B20 nickel monosilicide
functional: PBEsol
volume per atom: 11.2 Å^3/atom
observed: NiSi (Pnma): volume = 12.15 Å³/atom (diffraction)

intermetallic RuCoAl2 (P4/mmm, No. 123)
functional: PBEsol
volume per atom: 12.3 Å^3/atom

zinc telluride
functional: PBEsol
volume per atom: 27.8 Å^3/atom
observed: volume = 28.22 Å³/atom (diffraction)

titanium tantalum niobium nitride TiTaNbN3 (C2/c, No. 15)
functional: r2SCAN
volume per atom: 10.3 Å^3/atom